Simulation summary

Crystal  Symmetry  System  Functional  Remark  Cell volume per atom [Å3/atom]  experimental value
Ta2CoNiSi2  R3m, No. 160  -  PET-OMat-S (machine-learned potential)  -  15.0  -
Mg3P2  P-3m1  -  PBEsol  -  19.2  Mg3P2 (Pn-3m): volume = 20.75 Å³/atom (diffraction)
Pb3SnF10  Pmmm  -  PET-MAD-S 1.6 (machine-learned potential)  -  13.9  -
zinc blende ZnS  -  at 6 GPa  SevenNet-l3i5 (machine-learned potential)  -  18.8  ZnS (F-43m) at ambient pressure: volume = 19.84 Å³/atom (diffraction)
Ag8Cu7Al  P3m1, No. 156  +1.5% uniaxial strain along [11-20]  PET-OMat-S (machine-learned potential)  -  15.2  -
Cu3Au-type Pt3Sn  -  -  optB88-vdW  -  17.0  volume = 16.00 Å³/atom (diffraction)
HfGeO4  P2/c  -  PBE  doubtful  10.7  HfGeO4 (I41/a): volume = 10.34 Å³/atom (diffraction)
MgCu2-type ZrV2  -  -  r2SCAN+SOC  -  16.4  volume = 17.23 Å³/atom (diffraction)
HgInGaTe4  I-4, No. 82  -  PET-OMAD-S (machine-learned potential)  -  33.2  -
InAl2BN4  Cm, No. 8  at 6 GPa  r2SCAN  -  9.4  -
WZ GaAs  -  +0.75% uniaxial strain along [0001]  bond-order (force field)  -  22.8  unstrained GaAs (F-43m): volume = 22.59 Å³/atom (diffraction)
HfSSe  P3m1  P3m1 order with 38% unlike pairs  MACE-MPA-0+D3(BJ) (machine-learned potential)  -  22.9  -
ordered Zn0.25Cd0.75Se  I-42m, No. 121  -0.8% uniaxial strain along [110]  CHGNet 0.3.0+D3(BJ) (machine-learned potential)  -  25.0  -
ordered InP0.4As0.4Sb0.2  Imm2, No. 44  +3% biaxial strain in the (001) plane  PBE  -  30.3  -
TiGe2  I4/mmm  -  PBE  -  16.4  TiGe2 (Fddd): volume = 15.97 Å³/atom (diffraction)
Sn3Ge3N8  Pm  -  PET-OMAD-S (machine-learned potential)  -  14.2  -